compound  space group  case  method  remark  result  observed
orthorhombic CdP2  -  -  r²SCAN  -  lowest ω_opt(Γ) (< 0 if imaginary) 57.61 1/cm  -
GeSc2Sb2Te7  P3m1, No. 156  -  PET-MAD-S 1.6 (machine-learned potential)  doubtful: it includes the strain energy of another functional's geometry  ΔEf -0.66 eV/atom  -
Sc3AlN4  R-3m  -  SevenNet-l3i5 (machine-learned potential)  -  V/N 10.8 A^3/atom  -
WZ AlAs  -  (0001) biaxial strain, ε = +1.5%  PBEsol+D3(BJ)  -  calculated minimum direct band gap 1.460 eV  unstrained AlAs (F-43m): smallest direct gap 3.1 eV (0 K, at zone centre)
LaAlO3  P6_3/mmc, No. 194  -  GGA-PBEsol  -  mean electronic dielectric constant ε∞ 4.085; orientationally averaged refractive index in the long-wavelength limit 2.021; birefringence (ne − no) -0.050  LaAlO3 (phase not stated): electronic permittivity 4, refractive index 4.98 (at 299792 nm, at 1 THz)
orthorhombic K3SbS4  -  (001) biaxial strain, ε = +2%  MACE-MPA-0 (machine-learned potential)  -  V/N 32.3 A^3/atom  unstrained K3SbS4 (Cmc21): volume 29.12 Å³/atom (diffraction)
TiSi2O6  C2, No. 5  (001) biaxial strain, ε = -1.5%  GGA-PBE  -  a-axis lattice constant 9.337 angstrom; b-axis lattice constant 4.983 angstrom; lattice parameter c 5.791 angstrom; theoretical density 2.466 g/cm^3; nearest-neighbor distance averaged over all atoms 1.652 angstrom; distance from oxygen to the closest atom in its first coordination shell 1.630 angstrom  -
La2Ge  P6_3/mmc, No. 194  -  SevenNet-0 (machine-learned potential)  -  C11 48.85 GPa; C12 56.23 GPa; C13 40.58 GPa; C33 62.53 GPa; C44 6.36 GPa  -